Simulation summary

Calculations on C2H2N6O4 (space group P21/c, monoclinic) (external pressure of 1.5 GPa) with HSE06+D3(BJ) yield a V/N of 10.3 A^3/atom. Experiment gives C2H2N6O4 (P21/c) at ambient pressure a volume of 11.47 Å³/atom (293 K, diffraction). With PET-OMat-S (machine-learned potential), we obtain for UNiBi2 (space group P4/nmm) (remark: not the ground state) a frequency of the lowest Γ-point optical mode (negative values denote imaginary frequencies) of 31.44 cm-1. Calculations on CsNa2Bi (space group Fm-3m, cubic) with LDA yield a calculated VBM–CBM gap of 0.16 eV. Calculations on Cs2AgIrCl6 (space group Fm-3m) with PBEsol yield a V/N of 25.3 A^3/atom. Calculations on BeHg6Te7 (space group R3) with PBEsol (remark: without LO-TO splitting) yield an ω_max(Γ) of 411 cm-1. With LDA, we obtain for LaHg2Cd (space group Fm-3m, cubic) a VRH shear modulus G of 20.75 GPa, an E_VRH of 57.07 GPa, an elastic stiffness coefficient c11 of 97.81 GPa, an elastic stiffness coefficient c12 of 65.34 GPa, an elastic stiffness coefficient c44 of 24.46 GPa and a ν_VRH of 0.375. Calculations on AsCl3 (space group R-3, rhombohedral) with HSE06+D3 yield a unit-cell edge length a of 6.931 Å, a lattice parameter c of 19.86 Å, a D_calc of 2.186 g cm⁻³, a mean nearest-neighbour distance of 2.186 Å, a minimum distance from Cl to its nearest neighbors of 2.186 Å and a longest Cl–X distance (X = first-shell neighbor) of 2.186 Å. With rev-vdW-DF2, we obtain for CuScTe2 (space group P-4m2, tetragonal) a calculated lowest direct bandgap of 1.765 eV. With r2SCAN, we obtain for MnIn2SnO6 (space group R3, rhombohedral) a magnetic moment of 0.50 μB per atom. Calculations on PdPtLiZn (space group I4/mmm, tetragonal) (with the lattice vectors of PdPtAuZn) with vdW-DF2 yield a mean density of states in a window of roughly ±0.2 eV centred on EF of 0.314 states/eV per atom. With MACE-MPA-0 (machine-learned potential), we obtain for GeSi5 (space group C222, orthorhombic) ((001) biaxial strain, ε = -1.5%) a strain energy Es of 3.622 meV atom⁻¹ and a mean biaxial stress (tension positive) of -1.872 GPa. With HSE06+D3, we obtain for NS3F (space group Pc) an average distance from the N site to its first coordination shell of 1.505 Å.